Simulation summary

At the GW (G0W0 from PBE) level, monoclinic ordered Ga0.5Al0.5BN2 in Cm, no. 8 shows a computed Eg^dir of 5.470 eV. At the r2SCAN level, ZrSiO4 in I41/amd (+1.5% biaxial strain in the (100) plane, other dimensions held) shows a computed Eg^dir of 5.281 eV. At the GW (G0W0 from PBE) level, monoclinic BrGeI2Rb in Cm, no. 8 (+3.6% axial strain in the [001] direction) shows a computed Eg^dir of 1.470 eV. According to GW (G0W0 from PBE), trigonal ordered AlSe0.75S0.25 in P3m1, no. 156 has a computed Eg^dir of 3.364 eV. At the PBEsol level, triclinic GeN4OSeSi3 in P1, no. 1 (under biaxial strain of -1.5% in the (100) plane) shows a computed Eg^dir of 3.595 eV. At the r2SCAN level, α-GaLiO2 (+2.4% axial strain in the [11-20] direction) shows a computed Eg^dir of 4.783 eV. Experiment gives unstrained GaLiO2 (Pna21) a band gap of 5.6 eV (powder, optical band gap). At the PBE+D3 level, orthorhombic ordered Sn0.25Ge0.75O2 in Cmmm, no. 65 (+2.4% [010] uniaxial strain, lateral dimensions fixed) shows a computed Eg^dir of 1.031 eV. At the HSE06@PBE level, baddeleyite-type HfO2 (under biaxial strain of -2.25% in the (001) plane) shows a computed Eg^dir of 6.110 eV. When unstrained HfO2 (monoclinic, P21/c) is measured, the smallest direct gap is 5.61 eV (powder, 300 K, diffuse reflectance). According to r2SCAN, rhombohedral ordered In0.5AlGa0.5S3 in R3, no. 146 (under biaxial strain of +3.6% in the (11-20) plane) has a computed Eg^dir of 2.013 eV. According to PBE, cubic O3SrTi in Pm-3m, no. 221 (under biaxial strain of -1.6% in the (001) plane) has a computed Eg^dir of 2.181 eV. Experiment gives unstrained O3SrTi (cubic perovskite, Pm-3m) a smallest direct gap of 3.75 eV. At the HSE03 level, rock-salt PbTe in Fm-3m, no. 225 (+1% axial strain in the [001] direction) shows a computed Eg^dir of 1.099 eV. When unstrained PbTe (rocksalt, Fm-3m) is measured, the smallest direct gap is 0.32 eV (300 K). According to PBEsol, w-BN in P63mc has a computed Eg^dir of 8.199 eV. Experiment gives BN (hexagonal layered, P63/mmc) a smallest direct gap of 6.36 eV (film, 300 K, photocurrent excitation spectroscopy). At the rev-vdW-DF2 level, trigonal ordered MoSTe0.5Se0.5 in P3m1, no. 156 (+0.5% axial strain in the [11-20] direction) shows a computed Eg^dir of 0.878 eV. According to LDA, orthorhombic B5N2P3 in Imm2, no. 44 has a computed Eg^dir of 0.738 eV. At the GLLB-SC level, a sheet of AsSSbTe2 (ε_biax = -1% in plane) shows a computed Eg^dir of 1.491 eV. At the HSE06 level, cubic FRb in Fm-3m, no. 225 (+2% [110] uniaxial strain, lateral dimensions fixed) shows a computed Eg^dir of 8.165 eV. In experiments on unstrained FRb (Fm-3m), the band gap is 10.3 eV. According to PBEsol, rhombohedral ordered CdSe0.5Te0.5 in R3m, no. 160 has a computed Eg^dir of 0.147 eV. According to HSE06@PBE, monoclinic Cd4Mg3SeTe6 in Cm, no. 8 (under biaxial strain of +2% in the (001) plane) has a computed Eg^dir of 1.925 eV. At the PBE level, tetragonal ordered AlP0.5As0.5 in P-4m2, no. 115 (+2.4% equibiaxial strain in (001), other strain components zero) shows a computed Eg^dir of 1.456 eV. At the PBEsol level, monoclinic GaO7VY2 in Cm, no. 8 (-2.25% [010] uniaxial strain, lateral dimensions fixed) shows a computed Eg^dir of 3.022 eV. At the PBEsol level, cubic Cu2O in Pn-3m, no. 224 (+1.5% equibiaxial strain in (001), other strain components zero) shows a computed Eg^dir of 0.457 eV. When unstrained Cu2O (Pn-3m) is measured, the band gap is 2.0 eV (bulk). At the HSE06@PBE level, trigonal Al5As6In in P3m1, no. 156 (+2.4% shear deformation between [1-100] and [11-20]) shows a computed Eg^dir of 1.737 eV. At the LDA level, monoclinic Al2BIn3N6 in Cm, no. 8 shows a computed Eg^dir of 1.036 eV. According to HSEsol, monoclinic ordered Al1.75Ga0.25NP in Pm, no. 6 (P = 6 GPa) has a computed Eg^dir of 0.385 eV.